Calculated properties

Within r2SCAN+D3(BJ), BaOCl (space group C2/m, no. 12) is found to have a lowest optical phonon frequency at Γ (imaginary shown as negative) of 72.27 cm⁻¹. Within rVV10, Al2C (space group P-3m1, no. 164) is found to have a volume per atom of 12 A^3/atom. Within PBEsol, La2GaSi3 (space group Pmm2, no. 25) (with the lattice vectors of Sr2GaSi3) is found to have an electronic DOS in a window of about ±0.2 eV centered on the Fermi energy of 0.608 states/eV per atom, a direction-averaged Drude plasma frequency of 4.600 eV and a direction-averaged ρλ of 13.52 10⁻¹⁶ Ω m². Within r2SCAN+rVV10, YSi2TaO8 (space group I-4, no. 82) is found to have a volume per atom of 10 A^3/atom. Within SCAN, Pb2CdSTe2 (space group P-3m1, no. 164) is found to have an electron effective mass of 0.20 m_e. Within PBEsol, In2TiF6 (space group C2/m, no. 12) is found to have a lowest optical phonon frequency at Γ (imaginary shown as negative) of 32.30 cm⁻¹, an ε∞ (isotropic average) of 4.010 and a directionally averaged long-wavelength refractive index of 2.002. hexagonal close-packed Ti (uniaxial [11-20] strain of -0.5%) was studied in MACE-MPA-0 (machine-learned potential), where its volume per atom equals 17 A^3/atom. As measured, unstrained Ti (P63/mmc) has a volume of 17.66 Å³/atom (diffraction). Within PBEsol, TaNbTiSi6 (space group P2) is found to have a lowest optical phonon frequency at Γ (imaginary shown as negative) of 115.7 cm⁻¹, an e-ph coupling constant of 0.175 and a conduction-electron mean free path at 300 K of 19.07 nm. AlCdPt2In2 (space group P-4m2) (on the lattice of MgCdPt2In2) was studied in PBEsol (remark: without LO-TO splitting), where its highest-frequency Γ mode without LO–TO splitting equals 220 cm⁻¹. Within PBEsol, Rb2NaRhI4Br2 (space group C2/m, no. 12) is found to have a volume per atom of 37 A^3/atom. Within RS-DDH, BiGaTeO6 (space group P312, no. 149) is found to have a computed band-gap energy of 4.0 eV. Experiment gives it a band gap of 3.49 eV (298 K, UV-vis diffuse reflectance). TaN2F4 (space group P-1) (on the lattice of VN2F4) was studied in rVV10, where its average nearest-neighbor distance equals 1.730 Å and its mean bond length between the Ta site and its 6 nearest neighbours equals 2.041 Å.